We ran r²SCAN on Ba2FeUO6 (Fm-3m) and found that its average volume per atom is 15 Å³/atom. Measurements on Ba2FeUO6 (Fm-3m) find a volume of 14.61 Å³/atom (diffraction).
We ran r²SCAN+rVV10 on lithium nitrate (LiNO3) (R-3c) and found that its magnetic moment is 0.0 Bohr magnetons per atom.
When Tb2Al3Ge4 (Cmce) is calculated with r²SCAN, the average volume per atom is 19 Å³/atom.
When the (102) surface of CaNi4P3 (P4/mmm) (NM calculation) is calculated with r²SCAN, the surface energy per unit area is 1.0 J m⁻².
When BaSbO2Cl (Cmcm) is calculated with the RPA on formation and cohesion (on r²SCAN's orbitals), the ΔE_f^RPA is -2.35 eV/atom and the E_coh (RPA) is 4.47 eV/atom.
We ran GGA-PBEsol on Zr3Cr2Ga6 (Pmmn) and found that its average volume per atom is 16 Å³/atom.
When La3Ni4Si4 (Immm) is calculated with r²SCAN, the formation energy per atom is -0.8 eV/atom.
We ran r²SCAN on BaCrS2 (P4/nmm) and found that its incompressibility is 56 GPa.
We ran HSE on CaHgSn2As4 (I-4) and found that its calculated smallest direct band-gap energy E_g,dir is 0.42 eV.
We ran r²SCAN on Ca2PbSnTe4 (R-3m) and found that its incompressibility is 41 GPa.
We ran the RPA on a reaction (on r²SCAN's orbitals) on tetragonal pentamolybdenum trisilicide (I4/mcm) and found that its energy released on reaction with solid S (RPA) is 1.28 eV per S atom.
We ran r²SCAN on ZrCoGe (Pnma) and found that its current spin polarization P (maximized over direction) is 17 %, its largest altermagnetic band splitting is 0.42 eV, its average altermagnetic (AM) splitting of opposite-spin bands is 0.044 eV and its stabilization energy of the best altermagnetic state over the best non-altermagnetic state is 6.7 meV per magnetic atom.